First-principles data

Calculations on tetragonal MnCu4ZnIn2 in P4/mmm with DFT (PBEsol) yield a calculated band gap of 0.0 eV.

Calculations on hexagonal Ba2PtCuBiSb in P-6m2 (1 + 1 superlattice) with DFT (PBEsol) yield an E_form of -0.8 eV atom⁻¹.

With DFT (PBEsol), we obtain for FeMoCoPt in P4/mmm (2 + 2 superlattice) a V/N of 13 Å3/atom.

Calculations on orthorhombic Hf3GeN in Cmcm with DFT (r2SCAN) yield an E_form of -1.3 eV atom⁻¹.

With TM, we obtain for tetragonal MgCoPtIn in P4/mmm (1 + 1 superlattice) (remark: doubtful: it includes the strain energy of another functional's geometry) an E_form of -0.3 eV atom⁻¹.

With SevenNet-0 (machine-learned potential), we obtain for cubic potassium zinc fluoride a V/N of 14 Å3/atom. In experiments on it, the volume is 13.29 Å³/atom (diffraction).

Calculations on trigonal InAsSSe2 in P3m1 with rev-vdW-DF2 yield a calculated band gap of 0.4 eV.

With LC-ωPBE, we obtain for monoclinic KRbGd2Se2S2 in Pm (2 + 2 superlattice) a magnetic moment per atom of 1.8 μB/atom.

Calculations on tetragonal TiCo2Cu in P4/mmm with RPA@PBEsol (remark: doubtful: it includes the strain energy of another functional's geometry) yield an E_form of -0.1 eV atom⁻¹.

With DFT (PBEsol), we obtain for hexagonal BaSrNi2S6 in P-6m2 (1 + 1 superlattice) a V/N of 20 Å3/atom.

With DFT (PBEsol), we obtain for Pt3PdCoNiSi3Ge3 in P1 (2 + 2 superlattice) a density of states within about 0.4 eV of the Fermi energy of 0.199 states/eV per atom.

With rev-vdW-DF2, we obtain for monoclinic tin monosulfide in P21/m a CBM effective mass of 0.21 mₑ. Experiment gives SnS (orthorhombic, Pnma) an electron mass of 0.45 m_e (density-of-states).

With PBEsol+DMFT, we obtain for cubic Rh3Co in Pm-3m a largest local d moment surviving at long times in the paramagnet of 0.757 Bohr magnetons, a maximum instantaneous local moment of a d shell of 1.668 Bohr magnetons and a quasiparticle mass renormalization of 1.560.

Calculations on Mn2Al4GaGe in P-6m2 (1 + 1 superlattice) with PBEsol+SOC yield a density of states within about 0.4 eV of the Fermi energy of 0.697 states/eV per atom, a largest on-site spin moment of 0.925 Bohr magnetons and a magnitude of the largest atomic orbital magnetic moment of 0.092 Bohr magnetons.

Calculations on cubic CoNi3Se4 in P-43m with rVV10 yield an E_form of -0.2 eV atom⁻¹.

With DFT (r2SCAN), we obtain for ε-iron carbide (remark: doubtful) a V/N of 10 Å3/atom. As measured, Fe3C (Pnma) has a volume of 9.67 Å³/atom (100 K, diffraction).

With MACE-MPA-0 (machine-learned potential), we obtain for monoclinic Pb3SnSeSTe2 in Cm (1 + 1 superlattice) a maximum phonon frequency at Γ (simulation cell) of 162.1 cm^-1.

With DFT (PBEsol), we obtain for trigonal Ni4CuAu in P-3m1 (2 + 2 superlattice) a V/N of 12 Å3/atom.

With DFT (r2SCAN), we obtain for rhombohedral Ta3Nb3GaPt in R-3 (2 + 2 superlattice) a theoretical density of 13.08 g/cm^3, an average nearest-neighbor distance ⟨d_NN⟩ of 2.634 Å, a lattice constant a of 7.306 Å, a cell parameter along the c axis of 17.90 Å, an average distance d_avg from Nb to the 14 nearest atoms of 3.003 Å and an average distance d_avg from Ta to the 14 nearest atoms of 3.001 Å.

With DFT (r2SCAN), we obtain for rhombohedral Hf2Zr2CuZnGa2 in R-3m (2 + 2 superlattice) a theoretical density of 9.364 g/cm^3, an average nearest-neighbor distance ⟨d_NN⟩ of 2.847 Å, a lattice constant a of 4.663 Å, a cell parameter along the c axis of 22.82 Å, an average distance d_avg from Zr to the 8 nearest atoms of 2.855 Å and an average distance d_avg from Hf to the 8 nearest atoms of 2.854 Å.

Calculations on monoclinic MoTaO4 in P2/m with HSE06+D3(BJ) (remark: doubtful: it includes the strain energy of another functional's geometry) yield an E_form of -2.1 eV atom⁻¹.

With SCAN+rVV10, we obtain for cubic Ni3Li in Pm-3m a calculated band gap of 0.0 eV.

With PET-OMat-S (machine-learned potential), we obtain for orthorhombic Y2PdAl in Amm2 a V/N of 24 Å3/atom.

Calculations on tetragonal Fe4Ti2SiGe in P4/nmm (2 + 2 superlattice) with DFT (PBEsol) (remark: doubtful: the gap is so narrow that the bands may be inverted) yield a harmonic average of the effective mass of holes over crystal directions of 0.292 mₑ.